Calculated properties

| formula | space group | system | method | calculated VBM–CBM gap [eV] | experiment |
|---|---|---|---|---|---|
| Sc2Zn | Cmcm | - | r2SCAN+SOC | 0.00 | - |
| GaAl3N4 | P3m1 | at 10 GPa | DFT-PBEsol | 3.64 | Al0.75Ga0.25N (alloy, wurtzite, P63mc): band gap 5.25 eV (film, 300 K, deep-UV photoluminescence) |
| TiSn3S6Se2 | C2/m | lattice fixed to that of HfSn3S6Se2 | GW (G0W0@r2SCAN) | 1.09 | - |
| Ba2YAlO5 | Imma | - | SCAN0 | 5.53 | - |
| In3Al3P5Bi | P3m1 | - | r2SCAN+rVV10 | 0.00 | - |
| TaNiSi | F-43m | - | r2SCAN+rVV10 | 0.00 | - |
| YFe2P2 | I4/mmm | lattice fixed to that of YRu2P2 | PBEsol+DMFT | 0.00 | - |
| RbHBrI | Pm | on the lattice of CsHBrI | DFT-HSE06 | 4.48 | - |
| CsYIn2I2Br4 | P1 | - | DFT-HSE06 | 2.68 | - |
| NbRh3 | Pm-3m | -1% biaxial strain in the (111) plane | DFT-r2SCAN | 0.00 | - |
| YSc3O8 | Cm | +1.6% (010) biaxial strain, out-of-plane dimension fixed | DFT-HSE06 | 5.21 | - |
| Lu2ZrN3 | P-3m1 | - | DFT-PBEsol | 0.00 | - |